DFT results

## trigonal In2CuNi2 (space group P3m1, no. 156), (11-20) slab, 8.4-Å-thick slab
BLYP results
DOS within ~0.2 eV of EF: 0.623 states/eV per atom

## rhombohedral Ca2SrBa4 (space group R-3m, no. 166), Ta(Ca), x_Ta = 12.5%
r2SCAN results
lattice parameter along the a axis: 6.678 angstrom
unit cell dimension c: 28.94 angstrom
mean dopant-site bond length (CN = 8): 3.639 angstrom
lattice volume change on a per-atom basis: -4.931 %

## monoclinic Hg2Rb4O (space group C2/m, no. 12), (010) slab, 10.6-Å-thick slab
PBEsol results
γ_surf: 0.19 J/m2

## t-lanthanum vanadate, Al(V), 1-in-8 replacement
PBEsol results
computed largest eigenvalue gap in the neighborhood of the Fermi level: 2.853 eV
computed energy separation between the highest filled and lowest empty states: 0.000 eV
experiment: undoped LaVO4 (monoclinic monazite, P21/c): band gap 3.5 eV (powder)